Compound	Space group	System	lab value	Method	Remark	Result
Cd₄Mg₂Se₃Te₃	P3m1	at 6 GPa	-	optB88-vdW	-	computed Eg 0.72 eV
AlInO₃	P6₃/mmc	-	-	HSE06 hybrid DFT	-	computed Eg 3.77 eV
InLi₂PTe	P4/mmm	-	-	DFT (PBEsol)	-	volume 21.2 Å3/atom
N₃NbTiV	P-6m2	P-6m2 order with 14% unlike pairs	-	MS2	-	average DOS within approximately ±0.4 eV of the Fermi level 0.452 states/eV per atom
La2NiO4	Fmmm	-	La2NiO4 (Cmce): volume = 13.39 Å³/atom (diffraction)	PET-OMat-S (machine-learned potential)	-	volume 13.7 Å3/atom
Mn₂O₆TiZr	R3	-	-	DFT (PBE)	-	hole effective mass (harmonic mean over directions) 2.865 m_e; maximum local spin moment 4.683 μ_B
β-N₄Si₃	P6₃/m	+4.5% shear strain between [0001] and [11-20]	-	DFT (PBE)	-	energy relative to the unstrained structure 6.703 meV atom⁻¹; shear stress σs 4.482 GPa
ordered Mg₀.₅Zn₀.₅O	Cm	+1% biaxial strain in the (010) plane, other dimensions held	-	SevenNet-0 (machine-learned potential)	-	energy relative to the unstrained structure 2.067 meV atom⁻¹; mean in-plane stress (negative in compression) 2.626 GPa
CaIr₂	Fd-3m	on the lattice of SrIr2	unstrained CaIr2 (Fd-3m): band gap = 0 eV (a metal, no gap)	WC	-	computed Eg 0.00 eV
defect chalcopyrite CdGa₂Te₄	-	-	-	PBE0	-	computed direct gap Eg,dir 2.401 eV
AlO₆ScY₂	P-6m2	+0.5% biaxial strain in the (0001) plane	-	DFT (PBEsol)	-	lowest optical phonon frequency at Γ (imaginary shown as negative) 102.2 cm⁻¹
CSi₇	P3m1	-1.6% uniaxial strain along [11-20]	-	PET-MAD-S 1.6 (machine-learned potential)	-	volume 17.4 Å3/atom
CuNiO₂	P4/mmm	-	-	r2SCAN meta-GGA	doubtful	average DOS within approximately ±0.2 eV of the Fermi level 0.782 states/eV per atom; average Fermi velocity 4.309 10⁵ m/s
GaN₅Sc₂Y₂	R3m	-	-	MS2	-	average electron effective mass 0.30 m_e
wurtzite MgTe	-	+1.5% biaxial strain in the (10-10) plane	unstrained MgTe (β, wurtzite, P63mc): static permittivity = 6.1	DFT (PBEsol)	-	total (electronic + ionic) dielectric constant 8.0
tetragonal SrSnO3	I4/mcm	-	SrSnO3 (perovskite, Pnma): density = 6.434 g/cm³ (from unit-cell volume)	r2SCAN meta-GGA	-	a-axis length 5.685 Å; c-axis length 8.241 Å; density ρ 6.342 g/cm3; nearest-neighbor distance averaged over all atoms 2.165 Å; shortest Sn–X distance (X in the first shell) 2.053 Å; longest Sn bond length in the first coordination shell 2.060 Å